Simulation summary

monoclinic ZnCdSSe (space group Cm), pressure: 0.5 GPa by evGW@r2SCAN -> theoretical min. direct gap 2.604 eV [observed: Cd0.5Zn0.5S0.5Se0.5 (wurtzite, P63mc): band gap = 2.45 eV (film, 300 K, optical transmission)]
Hg3ZnSeTe3 (space group Cm) by DFT-r2SCAN -> calculated density 7.294 g/cm3, mean NN distance 2.668 Å, lattice constant a 14.92 Å, unit cell dimension b 4.497 Å, cell parameter along the c axis 7.773 Å, angle between the a and c axes of the conventional cell 99.79 degrees
tetragonal TiZnIn2 (space group P4/mmm) by TPSS (remark: doubtful: it includes the strain energy of another functional's geometry) -> formation energy from the elements -0.14 eV per atom
Al4PAsSb2 (space group Amm2) by DFT-PBEsol -> formation energy from the elements -0.26 eV per atom